DFT results

crystal; space group; experimental value; functional; bulk modulus [GPa]
Sc₂RhIr₁₁Sn₂B₂; P4mm; -; r²SCAN; 269
Be13Si3B6C2; I-43m; -; r²SCAN; 172
Mn₂Si₃O₈; P222₁; -; r²SCAN; 51
Mn₂MoSi; Fm3̄m; -; PBEsol; 285
AlBO3; C2/m; AlBO3 (R-3c): bulk modulus = 207.2 GPa (synchrotron powder XRD in a diamond anvil cell at room temperature); r²SCAN; 256
Nb₈Fe₁₅Ru; R3̄m; -; r²SCAN; 180
Cs3RbCr3GeBr6Cl6; R-3m; -; r2SCAN+rVV10; 33
Li4TeO5; I4/m; -; r²SCAN; 69
TaNb₃C₄; Cmmm; -; r²SCAN; 319
Co2FeAl; P4/mmm; -; r²SCAN; 199
LaMn₂PN; Cmcm; -; r²SCAN; 108
Ti₂P; Pnnm; -; r²SCAN; 156